Simulation summary

1. hcp ruthenium, under 6 GPa pressure: DFT (PBE) volume per atom 13 A^3/atom; vs experimental value: Ru (P63/mmc) at ambient pressure: volume 13.55 Å³/atom (diffraction)
2. RuVNi2Si8 (P4/mmm): DFT (PBE) mean density of states in a window of roughly ±0.4 eV centred on EF 0.444 states/eV per atom, spin polarization near the Fermi level 19.45 %, maximum site-projected spin moment 1.183 Bohr magnetons
3. ordered AlP0.5As0.25Sb0.25 (Pmm2), -2% uniaxial deformation along [010]: DFT (PBEsol) (remark: without LO-TO splitting) top zone-centre optical mode 409 1/cm
4. Ti5TaO10 (Amm2): DFT (r2SCAN) mean density of states in a window of roughly ±0.4 eV centred on EF 0.468 states/eV per atom
5. VSn2S6, atomically thin sheet: DFT (r2SCAN) E_vac − EF 6.2 eV
6. VSe (P63/mmc): DFT (PBEsol) ρ 6.439 g cm⁻³, avg. NN distance rNN 2.559 Å, cell parameter a 3.660 Å, lattice parameter c 5.777 Å, smallest separation between any vanadium atom and another atom 2.559 Å; vs experimental value: a = 3.66, c = 5.988 Å (powder)
7. Ba3HfTi2O9 (Pmm2): DFT (r2SCAN) volume per atom 14 A^3/atom
8. LaZrCoAu (Amm2): PW91 mean density of states in a window of roughly ±0.2 eV centred on EF 0.879 states/eV per atom, average vF 3.275 10⁵ m/s
9. InGa3P4 (Cm): GFN1-xTB (tight binding) G_VRH 36.17 GPa, Hill-averaged Young's modulus 92.79 GPa, Poisson's ratio from the Hill-averaged bulk and shear moduli 0.283, empirically predicted hardness HV 5.461 GPa, polycrystalline longitudinal sound velocity 5.457 km s⁻¹, aggregate shear-wave velocity VS 3.002 km s⁻¹
10. Pb2TeS (R-3m), +3% biaxial strain in the (0001) plane: DFT (PBE) cell parameter a 4.571 Å, lattice parameter c 21.09 Å, ρ 7.493 g cm⁻³, avg. NN distance rNN 3.123 Å, shortest bond length from S to its first coordination sphere 3.072 Å, longest S bond length in the first coordination shell 3.072 Å
11. GeBiSbS4 (I-4m2): DFT (PBEsol) volume per atom 23 A^3/atom
12. CoCdO3 (C2/c): SevenNet-l3i5 (machine-learned potential) volume per atom 12 A^3/atom